Computed values

According to MACE-MPA-0+D3(BJ) (machine-learned potential), rock-salt YN (Fm-3m) (+1.6% biaxial strain in the (110) plane) (remark: without LO-TO splitting) has a top optical phonon of 210 cm⁻¹. According to PET-MAD-S 1.6 (machine-learned potential), CaIn<sub>2</sub>Bi (P4/mmm) (remark: without LO-TO splitting) has a top optical phonon of 174 cm⁻¹. At the PBEsol level, CdHgZn2S4 (Pm) (remark: without LO-TO splitting) shows a top optical phonon of 322 cm⁻¹. At the MACE-MPA-0 (machine-learned potential) level, Hf<sub>3</sub>Co<sub>8</sub>Au (R3m) (remark: without LO-TO splitting) shows a top optical phonon of 278 cm⁻¹. At the PET-OMAD-S (machine-learned potential) level, PdCuSn<sub>4</sub> (P4/mmm) (remark: without LO-TO splitting) shows a top optical phonon of 161 cm⁻¹. At the r2SCAN+D3(BJ) level, C<sub>5</sub>FeO<sub>5</sub> (C2/c) (under 4.5 GPa pressure) (remark: without LO-TO splitting) shows a top optical phonon of 2183 cm⁻¹. Measurements on C5FeO5 (C2/c) at ambient pressure find a highest zone-centre phonon of 2116 cm⁻¹ (120 K, Raman spectroscopy). According to PET-OMat-S (machine-learned potential), LaErLi2Si2 (P-3m1) (remark: without LO-TO splitting) has a top optical phonon of 454 cm⁻¹. At the MACE-MPA-0 (machine-learned potential) level, Y<sub>6</sub>ScBN<sub>8</sub> (P2/m) (remark: without LO-TO splitting) shows a top optical phonon of 599 cm⁻¹. According to PBEsol, Sc<sub>3</sub>Sb<sub>2</sub>Se (Immm) (remark: without LO-TO splitting) has a top optical phonon of 249 cm⁻¹. According to PET-OMat-S (machine-learned potential), La<sub>3</sub>Pd<sub>2</sub>Ge<sub>2</sub> (Immm) (remark: without LO-TO splitting) has a top optical phonon of 189 cm⁻¹. At the PBEsol level, CaMnF6 (Fm-3m) (remark: without LO-TO splitting) shows a top optical phonon of 651 cm⁻¹. At the PET-OMat-S (machine-learned potential) level, AlIrLi2 (I4/mmm) (remark: without LO-TO splitting) shows a top optical phonon of 468 cm⁻¹. At the PET-OMAD-S (machine-learned potential) level, Sc<sub>4</sub>In<sub>3</sub>Se (Cmmm) (remark: without LO-TO splitting) shows a top optical phonon of 241 cm⁻¹. According to PBEsol, Sr<sub>2</sub>CoBiO<sub>6</sub> (I4/m) (remark: without LO-TO splitting) has a top optical phonon of 515 cm⁻¹. At the SevenNet-l3i5 (machine-learned potential) level, Mg<sub>3</sub>La<sub>2</sub>O<sub>6</sub> (R3m) (remark: without LO-TO splitting) shows a top optical phonon of 665 cm⁻¹. According to r2SCAN+D3(BJ), C2H5Cl (P21/c) (remark: without LO-TO splitting) has a top optical phonon of 3166 cm⁻¹. At the GFN1-xTB (tight binding) level, MoIr<sub>8</sub> (I4/mmm) (remark: without LO-TO splitting) shows a top optical phonon of 156 cm⁻¹. According to PBEsol, MgAu2In (Fm-3m) (remark: without LO-TO splitting) has a top optical phonon of 208 cm⁻¹. At the EAM (force field) level, Co<sub>2</sub>Cu<sub>2</sub>Ni<sub>3</sub> (R3m) (remark: without LO-TO splitting) shows a top optical phonon of 310 cm⁻¹. At the BLYP level, Ag<sub>3</sub>TlTiS<sub>4</sub> (P-43m) (remark: without LO-TO splitting) shows a top optical phonon of 361 cm⁻¹. According to PBEsol, Pb<sub>3</sub>ZnSSe<sub>3</sub> (Cm) (remark: without LO-TO splitting) has a top optical phonon of 220 cm⁻¹. At the PET-OMat-S (machine-learned potential) level, Co<sub>3</sub>AuNi<sub>4</sub> (Cm) (remark: without LO-TO splitting) shows a top optical phonon of 282 cm⁻¹. According to MACE-MPA-0 (machine-learned potential), HfZr2CrC4 (C2/m) (remark: without LO-TO splitting) has a top optical phonon of 678 cm⁻¹. At the r2SCAN level, Mg<sub>2</sub>SnSiN<sub>4</sub> (I-4) (ε<sub>biax</sub> = -4.5% in the (001) plane, all other strains zero) (remark: without LO-TO splitting) shows a top optical phonon of 863 cm⁻¹.